1. BiVS4 [P-6m2], ε_[1-100] = -1.2%, uniaxial: LDA total magnetic moment per atom 0.10 Bohr magnetons per atom
2. LaBiFe2O6 [R32]: PBE total magnetic moment per atom 0.63 Bohr magnetons per atom
3. NiWO4 [P2/c], +2% uniaxial strain along [100]: r²SCAN (remark: not the ground state) total magnetic moment per atom 0.33 Bohr magnetons per atom
4. chromium germanium telluride, nanosheet: RPBE total magnetic moment per atom 0.60 Bohr magnetons per atom
5. HfFe2 [Fd-3m]: PBEsol total magnetic moment per atom 1.01 Bohr magnetons per atom; vs experiment: net moment 1.12 μB/atom (at 4.2 K)
6. MnNiP [P-62m]: SCAN total magnetic moment per atom 0.94 Bohr magnetons per atom
7. CoAg2Cu [P-6m2], -0.5% (0001) biaxial strain: r²SCAN total magnetic moment per atom 0.51 Bohr magnetons per atom
8. Ta2CrN3 [P-62m], at 9 GPa: PBEsol total magnetic moment per atom 0.24 Bohr magnetons per atom
9. Na2MnF6 [P-3m1]: PBE+U total magnetic moment per atom 0.33 Bohr magnetons per atom
10. Gd4Ir7Ga6 [Im-3m]: PBE+U total magnetic moment per atom 1.67 Bohr magnetons per atom
11. Re2CoSi [F-43m], with the lattice vectors of Mn2CoSi: r²SCAN total magnetic moment per atom 0.48 Bohr magnetons per atom
12. Bi2FeAlO6 [P4/mmm]: PBE total magnetic moment per atom 0.24 Bohr magnetons per atom
13. La2RuAlO6 [R-3], ε_[0001] = -0.5%, uniaxial: PBE total magnetic moment per atom 0.10 Bohr magnetons per atom
14. Ir2Co3Ni [C2/m]: PBE total magnetic moment per atom 0.92 Bohr magnetons per atom
15. MnCoS [F-43m], 3 GPa: PBEsol total magnetic moment per atom 1.33 Bohr magnetons per atom
16. GdY [R-3m], with the lattice vectors of LaY: PBE total magnetic moment per atom 3.67 Bohr magnetons per atom
17. Ni2In-type MnPtGa, (10-10)-layered antiferromagnetic order: LDA total magnetic moment per atom 0.00 Bohr magnetons per atom; vs experiment: MnPtGa (Ni2In type, P63/mmc): saturation moment per atom 1.05 μB (powder, magnetometry)
18. CoSbO4 [I-4m2], +1.6% (100) biaxial strain: PBEsol (remark: doubtful) total magnetic moment per atom 0.17 Bohr magnetons per atom
19. La4310 [I4/mmm]: PBEsol (remark: doubtful) total magnetic moment per atom 0.03 Bohr magnetons per atom
20. KLaNbRuO6 [F-43m], ε_[111] = +3%, uniaxial: PBEsol total magnetic moment per atom 0.09 Bohr magnetons per atom
21. Cd3Pr [R-3m], +1% (0001) biaxial strain: PBE total magnetic moment per atom 0.00 Bohr magnetons per atom
22. Ni4FeRu3 [R-3m], 7.5 GPa: PBEsol total magnetic moment per atom 0.52 Bohr magnetons per atom
23. VPtSe2Te2 [P2/m], on the lattice of TaPtSe2Te2: PBE+D3(BJ) total magnetic moment per atom 0.24 Bohr magnetons per atom
24. Cd2Mn2SeTe3 [Cm], +3% biaxial strain in the (001) plane: LDA total magnetic moment per atom 1.25 Bohr magnetons per atom
25. YFe2 [P63/mmc]: PBEsol (remark: doubtful) total magnetic moment per atom 0.93 Bohr magnetons per atom; vs experiment: YFe2 (phase not stated): saturation moment per atom 0.933 μB (4.2 K, crystalline compound)
26. TiVO4, nanosheet: LDA (VWN) total magnetic moment per atom 0.17 Bohr magnetons per atom
27. Co4GaBi [P-6m2]: PBE total magnetic moment per atom 0.59 Bohr magnetons per atom
28. SrMnSbF [P4/nmm]: PBEsol total magnetic moment per atom 0.00 Bohr magnetons per atom
29. RbYMn2O6 [P-6m2]: PBE total magnetic moment per atom 0.60 Bohr magnetons per atom
30. Sr2MgReO6 [Fm-3m]: WC total magnetic moment per atom 0.09 Bohr magnetons per atom
31. FeO [Fm-3m], +1% biaxial strain in the (001) plane, other dimensions held: LAK total magnetic moment per atom 2.00 Bohr magnetons per atom
32. GeReSe4 [P3m1], at 0.5 GPa: PBE total magnetic moment per atom 0.12 Bohr magnetons per atom